Benchmark for YbAu3 (Pmmn)

Volume: calculated: DFT-r2SCAN 18.96 Å³/atom; MACE-MPA-0 (machine-learned potential) 19.75 Å³/atom; r²SCAN+rVV10 19.18 Å³/atom; DFT-PBEsol 18.89 Å³/atom | measured: 18.70 Å³/atom (diffraction)